DFT results

| Compound | Space group | System | Theory | Remark | Result | measured |
|---|---|---|---|---|---|---|
| BaAg2Si2 | I4/mmm | +2% biaxial strain in the (110) plane, other dimensions held | optB88-vdW | - | DOS within ~0.2 eV of EF 0.378 states/eV per atom; strain energy 7.921 meV/atom; average of the two in-plane principal stresses (tension taken as positive) 2.804 GPa | - |
| ordered Mg₀.₅Zn₀.₅Se₀.₅S₀.₅ | P1 | +2.4% biaxial strain in the (001) plane, other dimensions held | LDA | - | strain energy 10.32 meV/atom; average of the two in-plane principal stresses (tension taken as positive) 3.061 GPa | - |
| ZnTe | R3m | - | LDA | - | theoretical VBM–CBM gap 1.49 eV | ZnTe (sphalerite, F-43m): band gap 2.25 eV (at Γ) |
| ordered PtS₀.₅SeTe₀.₅ | P3m1 | - | BEEF-vdW | without LO-TO splitting | highest optical phonon frequency at Γ 277 cm-1 | - |
| Cd₅MgSe₄Te₂ | P3m1 | - | PBEsol+D3 | doubtful: the gap is so narrow that the bands may be crossed or inverted | theoretical smallest direct gap 0.120 eV | - |
| KAgBiCl₆ | C2 | - | LDA | - | E_form -1.14 eV per atom | - |
| Zr2CO | R-3m | -1% uniaxial strain along [0001] | PBEsol | - | volume per atom 12.3 Å^3/atom | - |
| SnGeBi2S5 | R3m | - | r²SCAN+rVV10 | - | min. optical phonon freq. at Γ (imag. as negative) 24.84 cm-1 | - |
| ordered Na₁.₂₅Li₀.₇₅O | P-43m | - | PBEsol+D3(BJ) | - | volume per atom 11.6 Å^3/atom | - |
| Cu₂AlSi₂ | P-3m1 | - | HSE06 | - | DOS within ~0.2 eV of EF 0.305 states/eV per atom | - |
| L10 NiFe | - | +3% uniaxial strain along [100] | WC | - | total magnetic moment per atom 1.64 Bohr magnetons per atom | unstrained Fe0.5Ni0.5 (alloy, Fm-3m): saturation moment per atom 1.69 μB (experimental value quoted from Swartzendruber et al.) |
| ordered Cd₀.₄Hg₀.₆S₀.₂Te₀.₈ | Cm | -2.4% uniaxial strain along [010], other dimensions held | PBEsol0+SOC | - | theoretical VBM–CBM gap 0.72 eV | - |
| BSH | P2₁/m | - | LDA | - | min. optical phonon freq. at Γ (imag. as negative) 61.66 cm-1 | - |
| ordered Ga₀.₇₅Al₀.₂₅As₀.₇₅P₀.₂₅ | R3m | - | GW (G0W0@HSE06) | - | theoretical VBM–CBM gap 2.05 eV | - |
| TaNb2HfN4 | Pmm2 | - | PBEsol | - | min. optical phonon freq. at Γ (imag. as negative) 150.7 cm-1; electron-phonon mass enhancement parameter λ 0.247; electron mean free path at room temperature 7.343 nm | - |
| CuAl2-type Ta₂Ni | - | +2% biaxial strain in the (100) plane | PBEsol | - | volume per atom 15.5 Å^3/atom | unstrained Ta2Ni (I4/mcm): volume 15.55 Å³/atom (diffraction) |